CHGNet 0.3.0 (machine-learned potential) gives ZnFeNiO4 (space group Imma) a cell volume per atom of 10.7 A^3/atom.
rev-vdW-DF2 predicts that a two-dimensional structure of HfS3SeZr has an EA of 5.42 eV.
GW (G₀W₀@PBE) gives ordered Hf0.5Zr0.5O2 (space group P-4m2) a calculated band-gap energy of 5.83 eV.
r2SCAN meta-GGA predicts that Br8SbTa (space group P2/m) (remark: doubtful) has a directionally averaged hole effective mass (harmonic mean) of 0.862 m₀.
DFT (PBEsol) predicts that Al2BiFeO6 (space group R3) (remark: not the ground state) has a formation enthalpy of -2.05 eV per atom.
HSE06@PBE predicts that ordered Mg0.4Zn0.6O (space group Imm2) (+1% (001) biaxial strain, out-of-plane dimension fixed) has a calculated minimum direct energy gap of 3.180 eV. In experiments on Mg0.4Zn0.6O (alloy, wurtzite, P63mc), the optical gap is 4.35 eV (film, 298 K, approximate, excitonic absorption edge, barrier layers, optical transmittance).
revPBE predicts that epsilon-titanium hydride has a cell volume per atom of 7.3 A^3/atom. As measured, it has a volume of 7.25 Å³/atom (diffraction).
PET-OMat-S (machine-learned potential) gives HfN3TaZr (space group P3m1) an elastic stiffness constant C44 of 171.2 GPa, a Poisson's ratio from the Hill-averaged bulk and shear moduli of 0.312, an isotropic aggregate VP of 5.978 km/s, a transverse wave speed cT in a polycrystalline solid of 3.127 km/s and a Debye characteristic temperature from elastic data of 461.4 K.
DFT (PBEsol) predicts that Fe3CoNi2P3 (space group Amm2) (remark: doubtful: it includes the strain energy of another functional's geometry) has a formation enthalpy of -0.58 eV per atom.
DFT-LDA gives GeNi2Ru2Si (space group P-6m2) a DOS within ~0.2 eV of EF of 0.797 states/eV per atom.
PET-MAD-S 1.6 (machine-learned potential) gives ordered Sc0.25In0.75N (space group P3m1) ((0001)-plane biaxial strain: +0.8%) a strain energy of 1.303 meV/atom and a direction-averaged in-plane stress σip (positive for tension) of 1.727 GPa.
DFT (PBE) gives a sheet of AlN an EA of 2.25 eV.